DFT results

formula  symmetry  system  functional  remark  result  expt.
Hf3Zr3CN5  Pmm2  neutral Hf_Zr (site 3 of 3), 24-atom host supercell  DFT (r2SCAN)  -  mean outward shift of the defect site's first shell of neighbours -0.040 Å; largest shift of a host atom 0.044 Å  -
CdZn4Te5  I-4  (100) facet, 14.6 Å thick film  WC  -  electron affinity 4.07 eV  -
MgScZr  P4/nmm  (100) facet, 8.0 Å thick film  DFT-PBEsol  -  work function 3.33 eV  -
Y4ZnSe3  I4/mmm  neutral V_Zn, 32-atom host supercell  DFT (r2SCAN)  -  mean outward shift of the defect site's first shell of neighbours 0.101 Å; largest shift of a host atom 0.117 Å  -
LiLa2RuO6  P21/c  neutral H_i, 40-atom host supercell  hybrid DFT (HSE06)  not the ground state  calculated gap between filled and empty levels 1.132 eV; net spin moment of the cell 11 μB; largest spin moment on one atom 1.826 μB  -
orthorhombic lanthanum yttrium oxide  -  (100) facet, 12.1 Å thick film  DFT (r2SCAN)  -  surface energy 1.11 J/m²  -
TlCdCl3  Imma  Hg substituting for Tl, 1 in 6  HLE17  -  net spin moment of the cell 1 μB; largest spin moment on one atom 0.488 μB  -
NbRu5Al4  P4/mmm  (110) facet, 4.3 Å thick film  DFT-PBEsol  -  density of states within about 0.2 eV of the Fermi level 1.300 states/eV per atom  -
MgIr2O6  P42/mnm  (001) facet, 18.5 Å thick film  DFT-PBEsol  -  surface energy 2.47 J/m²  -
Fe12B5Si  Immm  -  DFT-PBEsol  -  density of states within about 0.4 eV of the Fermi level 1.071 states/eV per atom; spin polarisation near the Fermi level -1.59 %; largest spin moment on one atom 0.800 μB  -
wurtzite cadmium sulphide  -  Fe_Cd, 1 of 18 replaced  r2SCAN0  doubtful  calculated widest gap near the Fermi level 2.974 eV  undoped CdS (P63mc): band gap = 2.58 eV (at 1.3 K)
Pd13Ni2  P-1  (010) facet, 12.6 Å thick film  DFT (r2SCAN)  -  net magnetic moment 0.46 μB per atom  -
Sr6SeTe5  C2/m  -  DFT (r2SCAN)  -  hole mass (harmonic mean over directions) 0.401 m_e  -
Hf4ZnInC2  P-6m2  -  DFT (r2SCAN)  -  lattice constant a 3.286 Å; lattice constant c 14.50 Å  -
TlCdInBr6  P312  (11-20) facet, 14.0 Å thick film  hybrid DFT (HSE06)  -  calculated band gap 3.84 eV  -
Na3CoO2  P42/mnm  (100) surface, 9.3 Å film  DFT-PBEsol  -  electron affinity 1.90 eV  -